First-principles data

| Compound | Symmetry | Theory | Mean atomic volume [Å3/atom] | experiment |
|---|---|---|---|---|
| wurtzite InAs | P63mc | GGA-PBE | 30 | InAs (F-43m): volume = 27.79 Å³/atom (diffraction) |